In experiments on MgWO4 (P2/c), the band gap is 4.06 eV (wolframite, monoclinic). With HSE06, we obtain for wolframite-type MgWO4 (P2/c) a calculated maximum gap around the Fermi energy of 4.870 eV and a calculated HOMO-LUMO gap of 4.870 eV.
With HSE06, we obtain for Al_i^{0} in zinc aluminum oxide (Zn3Al2O6) (R3m) (44-atom supercell) a calculated maximum gap around the Fermi energy of 2.051 eV, a calculated HOMO-LUMO gap of 0.731 eV, a total magnetization of the cell of 1 Bohr magnetons and a maximum spin magnetic moment on a single atom of 0.088 Bohr magnetons.